Compound & Symmetry & Case & Theory & Remark & Result & expt. \\
\hline
orthorhombic PrPtGa₂ & Cmcm & - & r2SCAN meta-GGA & 4f moments left out & magnetic moment per atom 0.00 μB per atom & - \\
SrHgO2 & R-3m & Na on Sr's site & r2SCAN, against HSE06's band edges & - & EA − EV of the dopant 0.92 eV; trap depth of the deepest defect level, relative to the nearest band edge 0.92 eV & - \\
hexagonal CrV₂Te₃ & P6₃22 & (11-20) surface, slab: large & r2SCAN meta-GGA & - & r²SCAN adsorption energy of H -0.12 eV & - \\
monoclinic V₅S₈ & C2/m & - & r2SCAN meta-GGA & the magnetic order is undecided & magnetic moment per atom 0.32 μB per atom & - \\
Na2Li3Fe5O10 & Pna21 & - & r2SCAN+U+rVV10 & - & E_form -1.85 eV per atom & - \\
monoclinic Ba₄TaN₄ & C2/c & - & r2SCAN meta-GGA & the magnetic order is undecided & largest local moment 0.05 μB; magnetization 0.06 T & - \\
rhombohedral Ba₄RuZn & R-3m & - & r2SCAN meta-GGA & - & density 5.00 g/cc; cohesive energy 2.51 eV per atom; total DOS at the Fermi energy 0.51 per eV per atom & - \\
rhombohedral Zn₂AuAlS₄ & R-3m & - & r2SCAN meta-GGA & - & shear modulus 29 GPa; Young's modulus 78 GPa & - \\
CdZnO(OH)F & R-3m & - & HSE06+D3 & - & E_form -1.43 eV per atom & - \\
rhombohedral LiZnCl₃ & R-3 & (0001) surface & r2SCAN meta-GGA & - & surface energy per unit area 0.03 J m-2 & - \\
cubic Sr₃Ti₂Ta₂O₁₂ & Pn-3m & - & HSE06 hybrid DFT & - & magnetic moment per atom 0.00 μB per atom & - \\
orthorhombic BaBeH₂F₂ & Pnma & (001) surface & r2SCAN meta-GGA & - & E_vac − E_VBM 5.39 eV & - \\
monoclinic Ca₈PtGe₁₅O₄₀ & Pm & - & r2SCANh & - & magnetic moment per atom 0.00 μB per atom & - \\
cubic Mg₆ZrO₈ & Fm-3m & - & r2SCAN meta-GGA & - & cell volume per atom 10.5 Å3/atom & - \\
triclinic Co₄Cr₅O₁₉ & P-1 & - & r2SCAN+U+rVV10 & - & magnetic moment per atom 0.00 μB per atom & - \\
ZnCN2 & I-42d & - & r2SCAN meta-GGA & - & cell volume per atom 13.1 Å3/atom & volume 13.16 Å³/atom (293 K, diffraction) \\